First-principles data

We ran PET-OMAD-S (machine-learned potential) on In4GaAlN3As3 in Cm and found that its enthalpy of formation is -0.1 eV atom⁻¹.

When S substituting for Se (3-fold site) in a sheet of HfSe3 (1 in 48) is calculated with DFT-PBEsol, the energy of substitution is -0.3 eV.

When a sheet of NbCoTe2 in P3m1 (1 layer) is calculated with HSE06+D3(BJ), the calculated direct band gap is 0.971 eV.

When the (101) surface of V2Co2Zn in P4/mbm (9.9 Å film) is calculated with DFT-HSE06 (remark: doubtful: it includes the strain energy of another functional's geometry), the surface formation energy is 2.7 J m-2.

When neutral Y on the Sc site (Y_Sc) (site 1 of 3) in YSc3Cu4 in P4/mmm (32-atom cell) is calculated with DFT-HSE06, the density of states within about 0.4 eV of the Fermi energy is 0.536 states/eV per atom.

When a (110)-oriented Ni5As surface in C2/m (4.1 Å film) is calculated with DFT-PBEsol, the workfunction is 5.0 eV.

We ran r2SCAN+D3(BJ) on a sheet of AgInP2Se6 in P-31c (1 layer) and found that its energy of cleavage is 0.3 J m-2.

When an Au substitutional on Cu (Au_Cu) (next to 12 Cu) in AgCu4 in I4/mmm (1 in 20) is calculated with DFT-r2SCAN, the a-axis length is 2.683 Å, the c-axis lattice parameter is 17.95 Å, the mean distance between the dopant and its 12 nearest neighbours is 2.637 Å and the change in cell volume per atom is 2.070 %.

We ran DFT-HSE06 on the (11-20) surface of BaCuZn2 in R-3m (6.4 Å film) and found that its workfunction is 2.7 eV.

We ran DFT-HSE06 on a (110)-oriented TiNbVIr surface in F-43m (6.5 Å film) and found that its density of states within about 0.2 eV of the Fermi energy is 0.614 states/eV per atom.

We ran DFT-PBEsol on BaSi2 in P6/mmm and found that its density of states within about 0.4 eV of the Fermi energy is 0.531 states/eV per atom.

When Ba3IrC3N3 in P6_3/m is calculated with TM (remark: doubtful: it includes the strain energy of another functional's geometry), the enthalpy of formation is -0.7 eV atom⁻¹.

When ordered In0.5Ga0.5Sb in Pm is calculated with DFT-r2SCAN, the a-axis length is 7.775 Å, the lattice parameter b is 4.487 Å and the c-axis lattice parameter is 11.01 Å.

We ran r2SCAN+rVV10 on a neutral vacancy on the Mn sublattice (V_Mn) in MnAu5Al in P4/mmm (28-atom cell, from the pure elements) and found that its formation energy is 1.2 eV.

When a slab cut parallel to the (100) plane of Au4Ag5In (about 7 Å thick (on the ordered crystal's own axes), with Li for the outermost Ag) is calculated with vdW-DF-C09, the workfunction is 3.6 eV.

We ran r2SCAN+rVV10 on a Co substitutional on Ge (Co_Ge) in wurtzite-derived magnesium germanium nitride (1 in 8) (remark: doubtful) and found that its calculated widest band gap in the vicinity of the Fermi level is 1.008 eV. In experiments on MgGeN2 (Pna21), the band gap is 4.28 eV (film, optical transmittance).